Simulation summary

Q: What does DFT-PBEsol give for Pb2GeSiS8 (space group C2/m)?
A: The V/N is 21.8 Å³/atom.

Q: What does optB88-vdW give for tetragonal Y₂BiO₂ (space group I4/mmm)?
A: The V/N is 20.2 Å³/atom.

Task: estimate the DFT-r2SCAN result for rhombohedral ordered Cs₁.₅Na₁.₅As (space group R3̄m).
Answer: V/N 40.8 Å³/atom

Q: What does DFT-PBEsol give for tetragonal La₂Cu₂GeSi (space group P4mm)?
A: The V/N is 20.6 Å³/atom.

Q: What does DFT-HSE06 give for trigonal MgPb₂S₃ (space group P3m1)?
A: The V/N is 30.4 Å³/atom.

Q: What does PBEsol+U give for tetragonal SrMg₆In₂ (space group P4/mmm)?
A: The V/N is 25.4 Å³/atom.

As measured, unstrained WCo3 (P63/mmc) has a volume of 11.69 Å³/atom (diffraction).
Q: What does BEEF-vdW give for chi-WCo₃ (+1.5% biaxial strain parallel to (101̄0))?
A: The V/N is 11.9 Å³/atom.

In experiments on Ta3Sn (Pm-3n), the volume is 18.36 Å³/atom (diffraction).
Q: What does DFT-r2SCAN give for Ta3Sn (space group Pm-3n)?
A: The V/N is 18.6 Å³/atom.